| compound | space group | system | method | remark | result | expt. |
|---|---|---|---|---|---|---|
| Ca2 Ga3 Ni2 | C2/m | - | DFT (r2SCAN) | - | unit-cell edge length a 10.38 Å; b-axis lattice constant 3.971 Å; lattice constant c 7.123 Å; density 5.295 g/cm^3; mean nearest-neighbor separation 2.545 Å; lattice angle β of the conventional cell 119.7 degrees | - |
| GeSe2 | Fdd2 | Rh substituting for Ge (site 2 of 2), 1 in 12 | DFT-PBEsol | - | net spin magnetization integrated over the cell 1 Bohr magnetons; largest single-site spin moment (m_max) 0.359 Bohr magnetons | - |
| Ca2 Se4 Sr1 Y1 | P2/m | Y_Ca^{×} center (site 1 of 2), supercell size: 32 atoms | vdW-DF-cx | - | DOS within ~0.4 eV of E_F 0.284 states/eV per atom | - |
| Au (gold) | R-3m | (0001) surface plane, film thickness 7.1 Å | hybrid DFT (HSE06) | - | DOS within ~0.2 eV of E_F 0.252 states/eV per atom | - |
| Li1 Rh1 Sb1 Sc1 | F-43m | Ni_Rh center, sublattice concentration 1/8 | hybrid DFT (HSE06) | doubtful: it includes the strain energy of another functional's geometry | energy of substitution 2.2 eV | - |
| Fr3FeF6 | Fm-3m | (110) surface, 10.1 Å film | DFT-PBEsol | - | surface formation energy 0.2 J/m^2 | - |
| Co1 Fe2 Sn1 | F-43m | Sn_Co^{×} center, 32-atom simulation cell, with respect to the elemental phases | DFT-PBEsol | - | energy of formation 2.8 eV | - |
| La1 Na2 S1 Te3 Y1 | Pm | - | DFT-PBEsol | - | orientationally averaged effective hole mass (harmonic average) 0.439 m_0; arithmetic mean of the Voigt and Reuss shear moduli 18.03 GPa; Young's modulus (Voigt–Reuss–Hill average) 44.70 GPa; highest Gamma-point phonon wavenumber of the calculated cell 213.5 1/cm; mixing energy relative to Na2LaYS4 and Na2LaYTe4 in the P2/m structure 32.84 meV per atom; VRH Poisson's ratio 0.240 | - |
| C1 N4 Si2 | Aea2 | Ni_Si center, 12.5% Ni-doped | DFT-PBEsol | - | net spin magnetization integrated over the cell 3.981 Bohr magnetons; largest single-site spin moment (m_max) 1.714 Bohr magnetons | - |
| 2H-molybdenum(IV) selenide | - | - | HSE06+D3(BJ) | - | computed largest energy gap near the Fermi level 1.352 eV; computed electronic gap between occupied and empty levels 1.352 eV | band gap = 1.09 eV (2H) |
| V13Cr3 | Amm2 | - | DFT-PBEsol | - | DOS within ~0.4 eV of E_F 1.399 states/eV per atom | - |
| Br3 Cl1 Cs2 Hg1(100) | Immm | film thickness 13.6 Å | HISS+SOC | - | computed VBM–CBM gap 2.4 eV | - |